Formula, Space group, System, Functional, Remark, Result, experiment
monoclinic NbTiCN (110), C2/m, 7.8 Å film, MACE-MPA-0 (machine-learned potential), -, surface energy 2.21 J m-2, -
rhombohedral Ti3Al4O12, R-3, -, MS1, doubtful: it includes the strain energy of another functional's geometry, formation energy -3.14 eV atom⁻¹, -
monoclinic WO3, P21/c, -, vdW-DF-cx, doubtful: it includes the strain energy of another functional's geometry, formation energy -2.18 eV atom⁻¹, "formation enthalpy = -842.7 kJ/mol (monoclinic, 298 K)"
monoclinic Pt5B2 (001), C2/c, 11.4 Å film, r2SCAN+SOC, doubtful: it includes the strain energy of another functional's geometry, surface energy 1.69 J m-2, -
trigonal Sn2TaS3Se3, P3m1, "neutral antisite Se on the Sn sublattice (Se(Sn)) (site 2 of 2), 36-atom cell", rVV10, -, density of states within about 0.4 eV of the Fermi energy 0.280 states/eV per atom, -
cubic MoHfBa2O6, Fm-3m, -, r²SCAN, -, density of states within about 0.4 eV of the Fermi energy 0.280 states/eV per atom; spin polarization around the Fermi energy 99.30 %; largest on-site spin moment 1.236 μ_B, -
Sn2SiGe3, Pmm2, -, r²SCAN, -, lattice parameter along the a axis 4.164 Å; length of lattice vector b 12.67 Å; lattice parameter c 5.938 Å, -
rhombohedral LiK5Sb2 (10-10), R-3m, 8.6 Å film, SG4, -, computed E_g 0.00 eV, -
VMo2NbSe8, P-6m2, -, PBEsol, -, density of states within about 0.4 eV of the Fermi energy 0.350 states/eV per atom; spin polarization around the Fermi energy -10.75 %; largest on-site spin moment 1.197 μ_B, -
triclinic Ru7Ba2O18, P-1, "substitutional Al on the O site (Al(O)) (site 3 of 9), 1 in 18", PBEsol, -, energy of substitution 0.31 eV, -
orthorhombic Co6Fe2Mn3Ge, Imm2, -, r²SCAN, -, average distance from Fe to its 8 nearest neighbors 2.453 Å, -
rhombohedral YbTlS2, R-3m, "neutral vacancy on the S sublattice (V(S)), 28-atom cell, from the pure elements", r²SCAN, -, energy of formation 0.73 eV, -
hexagonal Ga2S3, -, "substitutional Pb on the Ga site (Pb(Ga)) (site 2 of 2), 1 in 12", r2SCAN0, -, computed widest band gap in the vicinity of the Fermi level 1.710 eV; computed HOMO-LUMO energy gap ΔE_HL 1.673 eV; total spin moment m_s of the cell 1 μ_B; largest on-site spin moment 0.246 μ_B, "undoped Ga2S3 (monoclinic, Cc): band gap = 3.05 eV (single crystal, 300 K, thermoreflectance)"
orthorhombic Ni2CoRb2S4, Fmmm, "neutral vacancy on the Co sublattice (V(Co)), 36-atom cell, from the pure elements", PBEsol, -, energy of formation 1.61 eV, -
Sr3BeN2O, P4/mmm, "(110) surface, 10.6 Å film", HSE06, -, computed E_g^dir 1.816 eV, -
L12 Ni3Ge (311), Pm-3m, 6.4 Å film, r²SCAN, -, average distance from each atom to its closest neighbor 2.353 Å; height difference between the highest and lowest nuclei in the film 5.164 Å; shortest interatomic distance 2.332 Å, -
PdF4, -, ultrathin sheet, HSE06, -, IP 10.71 eV, -
Cu7Zn2, P-62m, "neutral Cu vacancy (12-fold site), 27-atom cell", optPBE-vdW, -, density of states within about 0.4 eV of the Fermi energy 0.288 states/eV per atom, -
Sc3ZrPd12, P4/mmm, "neutral Zr-on-Pd antisite (site 2 of 5), 32-atom cell", PBEsol, -, density of states within about 0.4 eV of the Fermi energy 0.509 states/eV per atom, -
rhombohedral In4PSb3, R3m, -, PBEsol, without LO-TO splitting, highest phonon wavenumber at q = 0 (without LO–TO splitting) 291 cm^-1, -
cubic CoSnGe (110), F-43m, 18.7 Å film, r²SCAN, -, average distance from each atom to its closest neighbor 2.516 Å; height difference between the highest and lowest nuclei in the film 17.02 Å; shortest interatomic distance 2.398 Å, -
Y6NiBr10, P-1, "Te substituting for Br (site 4 of 5), 1 in 20", HSE06, -, computed widest band gap in the vicinity of the Fermi level 0.660 eV; computed HOMO-LUMO energy gap ΔE_HL 0.660 eV; total spin moment m_s of the cell 1 μ_B; largest on-site spin moment 0.152 μ_B, -
tetragonal Ta2NbV2C5, I4/mmm, -, optB88-vdW, -, density of states within about 0.2 eV of the Fermi energy 0.478 states/eV per atom, -
tetragonal GaNi7As2, I4/mmm, "substitutional P on the As site (P(As)), 1 in 10", rev-vdW-DF2, -, density of states within about 0.4 eV of the Fermi energy 0.578 states/eV per atom, -